Q: What does DFT (PBEsol) give for Cu8Li5Zn [C2/m, monoclinic]?
A: The volume per atom is 11.9 Å³ per atom.

Q: What does r2SCAN+rVV10 give for columbium [P63/mmc, hexagonal]?
A: The volume per atom is 18.6 Å³ per atom.
Experiment gives Nb (Im-3m) a volume of 18.56 Å³/atom (diffraction).

Q: What does r2SCAN meta-GGA give for CuSn4 [P4/nbm, tetragonal]?
A: The volume per atom is 24.2 Å³ per atom.

Task: estimate the PET-MAD-S 1.6 (machine-learned potential) result for CaF6W [Fm-3m, cubic].
Answer: volume per atom 18.9 Å³ per atom

Task: estimate the r2SCAN meta-GGA result for In3Sc2 [P4/m, tetragonal].
Answer: volume per atom 22.6 Å³ per atom

Q: What does MACE-MPA-0+D3(BJ) (machine-learned potential) give for BiP2S2Sb [P1, triclinic] (remark: doubtful: it relaxed to a cell whose proportions differ from the given one's by over 8%)?
A: The volume per atom is 24.2 Å³ per atom.

Q: What does r2SCAN meta-GGA give for AuCuGaSc [F-43m, cubic]?
A: The volume per atom is 16.1 Å³ per atom.

Q: What does DFT (PBEsol) give for Ba2S6SnSr3 [C2, monoclinic]?
A: The volume per atom is 28.0 Å³ per atom.

Q: What does DFT (PBEsol) give for As3PSi4Ta2V2 [I4mm, tetragonal]?
A: The volume per atom is 14.7 Å³ per atom.

Task: estimate the SCAN+rVV10 result for HfSiTa [P4/nmm, tetragonal].
Answer: volume per atom 17.4 Å³ per atom

Q: What does PET-OMAD-S (machine-learned potential) give for InMg2Y3 [P4/mmm, tetragonal]?
A: The volume per atom is 26.1 Å³ per atom.

Q: What does MACE-MPA-0 (machine-learned potential) give for In6MgSn2 [P-3m1, trigonal]?
A: The volume per atom is 26.9 Å³ per atom.

Task: estimate the r2SCAN meta-GGA result for SnPbSi4Ge6 [C2].
Answer: volume per atom 23.8 Å³ per atom

Task: estimate the SevenNet-l3i5 (machine-learned potential) result for Au2Tm [I4/mmm, tetragonal].
Answer: volume per atom 20.7 Å³ per atom
As measured, it has a volume of 19.69 Å³/atom (diffraction).

Q: What does r2SCAN+D3(BJ)-ATM give for LiCNS [Pnma]?
A: The volume per atom is 14.7 Å³ per atom.

Task: estimate the DFT (PBEsol) result for Co2Si3 [P-3m1, trigonal].
Answer: volume per atom 11.6 Å³ per atom

Task: estimate the DFT (PBEsol) result for CdO2Rb2 [Pbcn, orthorhombic].
Answer: volume per atom 20.9 Å³ per atom

Q: What does MACE-MPA-0 (machine-learned potential) give for CdCs2GeO3S [P1, triclinic]?
A: The volume per atom is 23.6 Å³ per atom.

Task: estimate the EAM (force field) result for Fe4Pd4Ni [I4/mmm].
Answer: volume per atom 13.1 Å³ per atom

Q: What does DFT (PBEsol) give for hafnium(IV) oxide [C2/m, monoclinic]?
A: The volume per atom is 14.4 Å³ per atom.
As measured, HfO2 (P21/c) has a volume of 11.53 Å³/atom (diffraction).

Task: estimate the r2SCAN meta-GGA result for CS5Y5 [C2/m, monoclinic].
Answer: volume per atom 22.1 Å³ per atom

Task: estimate the DFT (PBEsol) result for LiSnSr [P-6m2, hexagonal].
Answer: volume per atom 27.4 Å³ per atom

Q: What does DFT (PBEsol) give for B2BaRh2 [I4/mmm, tetragonal]?
A: The volume per atom is 17.0 Å³ per atom.
In experiments on it, the volume is 17.24 Å³/atom (diffraction).

Q: What does r2SCAN meta-GGA give for Cu5InZn4 [P4/mmm, tetragonal]?
A: The volume per atom is 13.3 Å³ per atom.